First-principles data

Formula & Space group & measured & Functional & Volume per atom [Å³ per atom] \\
\hline
DyNaS$_2$ & R$\bar{3}$m, no. 166 & - & r2SCAN+rVV10 & 22.2 \\
Ba$_2$Mg$_5$Pb$_3$ & Ibam, no. 72 & - & r2SCAN & 30.8 \\
MoO$_6$U & P2$_1$/c, no. 14 & volume = 16.21 Å³/atom (diffraction) & r2SCAN+rVV10 & 15.6 \\
Mg2ZnO3 & Immm & - & HSE06 & 9.4 \\